Computed values

C54 TiSi$_{2}$ (Fddd), Ti-site Hf (HfTi), on 1 of 12 sublattice sites | r²SCAN | density of states within about 0.4 eV of the Fermi level: 0.338 states/eV per atom
ordered Sn$_{0.75}$Ge$_{0.25}$S$_{2}$ (P2/m), two-dimensional crystal, 2-layer stack | PBE0@PBE | electron affinity: 4.8 eV
RhCuAl$_{4}$ (I422), neutral Cu vacancy (VCu), 24-atom cell, μ$_{i}$ = μ$_{i}$(pure element) | PBE | defect formation energy: 1.1 eV
Co (Fd$\bar{3}$m) | SevenNet-0 (machine-learned potential) | volume: 11 Å³ per atom [measured: Co (Fm-3m): volume = 11.17 Å³/atom (diffraction)]
SrMg$_{2}$N$_{2}$(11$\bar{2}$0) slab (P$\bar{3}$m1), film thickness 5.5 Å | PBEsol | electron affinity: 2.7 eV
ordered AgGaSe$_{1.5}$S$_{0.5}$ (C2) | PBEsol | computed band gap: 0.5 eV
BeZn$_{4}$Se$_{5}$ (I$\bar{4}$m2) | PET-OMat-S (machine-learned potential) (remark: without LO-TO splitting) | top optical phonon: 493 cm⁻¹
alpha-cristobalite SiO$_{2}$ (P4$_{1}$2$_{1}$2), neutral Cu interstitial defect (Cu$_{i}$), 24 atoms per supercell | PBEsol+D3(BJ) | computed widest gap near the Fermi level: 1.398 eV | computed gap between filled and empty levels: 0.000 eV [measured: undoped SiO2 (quartz, P3121): band gap = 9.0 eV (approximate)]
PbSn$_{3}$O$_{4}$ (Pmm2), two-dimensional crystal, 2-layer stack | PBE+D3(BJ) (remark: doubtful) | electron affinity: 3.8 eV
Mo(001) slab, film thickness 6.3 Å | RPBE | work function: 3.7 eV [measured: work function = 4.53 eV (bcc, single crystal, (001) face)]
ordered Sn$_{0.5}$Ge$_{0.5}$C, two-dimensional crystal | PBE+D3(BJ) | mean in-plane Young's modulus of the sheet: 116.6 N/m
Au$_{2}$Cu (P$\bar{3}$m1), Cu-site Ni (NiCu), on 1 of 9 sublattice sites | PBE | lattice constant a: 2.896 Å | lattice constant c: 6.688 Å | mean distance from the doped site to its 12 nearest neighbours: 2.770 Å | change in volume per atom: -0.338 %